| formula | space group | system | functional | remark | result | measured |
|---|---|---|---|---|---|---|
| InGaO3 II | - | phosphorus on the indium site, substitution level 1/8 | r2SCAN meta-GGA | - | lattice constant a 3.325 Å; cell length c 12.12 Å; mean distance between the dopant and its 6 nearest neighbours 2.242 Å; atomic volume change ΔΩ/Ω_0 0.578 % | - |
| ZrSn3S7Se | No. 1 | - | r²SCAN+D3(BJ) | - | lattice constant a 3.678 Å; b-axis length 6.409 Å; cell length c 12.45 Å | - |
| NpAl4 | No. 74 | - | DFT (PBEsol) | not the ground state | lattice constant a 4.396 Å; b-axis length 6.043 Å; cell length c 13.72 Å | a = 4.42 Å (X-ray diffraction, on the paper's own axes) |
| Ca3LaY3Te8 | R-3m | W substituting for Y, 1 in 6 | r2SCAN meta-GGA | - | lattice constant a 8.713 Å; cell length c 21.87 Å; mean distance between the dopant and its 6 nearest neighbours 2.904 Å; atomic volume change ΔΩ/Ω_0 -2.558 % | - |
| Mg3Y3Au2Al | No. 157 | calcium on the magnesium site, substitution level 1/9 | r2SCAN meta-GGA | doubtful: the k-mesh, or the interpolation on it, may be too coarse | lattice constant a 7.855 Å; cell length c 3.966 Å | - |
| Hf3Ta2S3Se7 | P3m1 | As substituting for S (site 2 of 3), 1 in 9 | r²SCAN+D3(BJ) | - | lattice constant a 3.612 Å; cell length c 30.47 Å; mean distance between the dopant and its 3 nearest neighbours 2.618 Å; atomic volume change ΔΩ/Ω_0 -0.320 % | - |
| TiCuB | Cmcm | - | r2SCAN meta-GGA | - | lattice constant a 3.253 Å; b-axis length 13.24 Å; cell length c 3.007 Å | - |
| Ag2CdSiSe2Te2 | No. 5 | - | r2SCAN meta-GGA | - | lattice constant a 13.67 Å; b-axis length 6.082 Å; cell length c 6.042 Å; β (conventional cell) 114.9 ° | - |